Computed values

| Formula | Space group | experiment | Functional | Remark | Heat of formation [eV atom⁻¹] |
|---|---|---|---|---|---|
| BaCl2Na4S2 | P4/mmm, tetragonal | - | DFT (PBEsol) | - | -1.44 |
| Ta3Te4 (tantalum telluride) | C2/m, monoclinic | - | r2SCAN+SOC | doubtful: it includes the strain energy of another functional's geometry | -0.25 |
| ordered AlP0.25As0.25Sb0.5 | P3m1, trigonal | - | DFT (PBEsol) | - | -0.24 |
| ordered Sn0.75Ge0.25S | Cm, monoclinic | - | DFT (LDA) | - | -0.44 |
| W3Ru3P2 | Pm | - | DFT (r2SCAN) | doubtful: it includes the strain energy of another functional's geometry | -0.03 |
| SnSi11 (tin silicide) | Cm, monoclinic | - | DFT (LDA) | doubtful: it includes the strain energy of another functional's geometry | 0.14 |
| CdZn2O3 (cadmium zinc oxide) | I-4m2, tetragonal | - | DFT (PBEsol) | doubtful: it includes the strain energy of another functional's geometry | -1.28 |
| Zn2HfSnO6 | R3 | - | DFT (LDA) | doubtful: it includes the strain energy of another functional's geometry | -2.37 |
| In2GaP2As | P3m1 | - | PET-OMat-S (machine-learned potential) | - | -0.25 |
| ordered AlTe0.5Se0.5 | R3m, rhombohedral | - | PBE+D3(BJ)+SOC | - | -0.43 |
| C2SiTa | P63mc, hexagonal | - | DFT (PBEsol) | - | 0.10 |
| ordered Hf0.25Ti0.75O2 | Pmm2, orthorhombic | - | DFT (PBE) | - | -3.10 |
| In2GaAs3 (indium gallium arsenide) | Imm2, orthorhombic | - | DFT (r2SCAN) | doubtful: it includes the strain energy of another functional's geometry | -0.40 |
| Ge2O6PbSr | P4/mmm, tetragonal | - | DFT (PBEsol) | - | -1.88 |
| tin(II) oxide | Cmc21, orthorhombic | SnO (P4/nmm): formation enthalpy -285.8 kJ/mol, or -1.481 eV/atom (298 K, Barin thermochemical tables) | DFT (LDA) | doubtful: it includes the strain energy of another functional's geometry | -1.38 |
| GeHfO4 | P21/m, monoclinic | - | SevenNet-0 (machine-learned potential) | - | -2.55 |
| ordered TaSi0.5Ge0.5 | Immm, orthorhombic | - | PET-OMAD-S (machine-learned potential) | - | -0.20 |
| FeNiB2 | Pmc21 | - | DFT (PBE) | - | -0.33 |
| ordered GaSe0.75S0.25 | P3m1, trigonal | - | optB88-vdW | - | -0.66 |
| antimony dioxide | I41/amd, tetragonal | SbO2 (cervantite, Pna21): formation enthalpy -1.568 eV/atom (298.15 K) | DFT (PBEsol) | - | -1.21 |
| TiCu intermetallic | P-6m2, hexagonal | TiCu (P4/nmm): formation enthalpy -22.25 kJ/mol (calorimetry) | DFT (PBEsol) | doubtful: it includes the strain energy of another functional's geometry | 0.11 |
| TaWMo2Si8 (tantalum tungsten molybdenum silicide) | I-4m2, tetragonal | - | PET-OMAD-S (machine-learned potential) | - | -0.53 |
| Ti2PtAu intermetallic | P4/mmm, tetragonal | - | RPBE | - | -0.61 |
| ordered Ge0.25Si0.75O2 | Imm2, orthorhombic | - | PW91 | doubtful: it includes the strain energy of another functional's geometry | -2.39 |